At the PET-OMat-S (machine-learned potential) level, ZrMoN2 [R-3m] (under 10 GPa pressure) shows an atomic volume of 10.7 Å³ per atom. At the DFT (LDA) level, beta-Si3N4 (uniaxial [0001] strain of -1%) shows an atomic volume of 10.2 Å³ per atom. In experiments on unstrained Si3N4 (P63/m), the volume is 10.39 Å³/atom (150 K, diffraction).